crystal & space group & method & remark & formation enthalpy [eV per atom] & observed \\
\hline
CaLuTeSe & R3m & TPSS & doubtful: it includes the strain energy of another functional's geometry & -1.71 & - \\
Ga$_4$CO$_4$ & I-4 & LDA & - & -1.56 & - \\
Ag2CdSiSSe3 & Cm & r2SCAN & - & -0.47 & - \\
Sr2CuZnO4 & P4/mmm & SevenNet-l3i5 (machine-learned potential) & - & -1.79 & - \\
SrMgZnN$_2$ & I4mm & PBEsol & - & -0.40 & - \\
AuIn$_2$ & I4/mcm & SevenNet-l3i5 (machine-learned potential) & doubtful: it relaxed to a cell whose proportions differ from the given one's by over 8% & -0.17 & AuIn2 (Fm-3m): formation enthalpy -18 kcal/mol (298.15 K) \\
Li$_4$Ag$_4$SeS$_3$ & Cm & r2SCAN & - & -0.80 & - \\
FePt$_3$ & I4/mmm & OFR2 & doubtful: it includes the strain energy of another functional's geometry & -0.17 & FePt3 (Pm-3m): formation enthalpy -82.6 kJ/mol (give or take 0.024) \\
ScPdNi4 & F-43m & AM05 & - & -0.38 & - \\
LaAlS$_2$ & P2$_1$/m & PET-MAD-S 1.6+D3(BJ) (machine-learned potential) & - & -1.74 & - \\
In$_3$Ga$_2$Al$_2$P$_7$ & I-4m2 & vdW-DF3-opt1 & - & -0.37 & - \\
KLi2P & Pmmn & HSE06 & - & -0.61 & - \\
Ti3NbAl2Ru6 & C2/m & PBEsol & - & -0.71 & - \\
LiLaNCl & R3m & PBEsol & - & -1.56 & - \\
Al5As4Sb & I-4m2 & r2SCAN+D3(BJ)-ATM & - & -0.51 & - \\
YGeNO$_2$ & Imma & PBEsol & - & -1.94 & - \\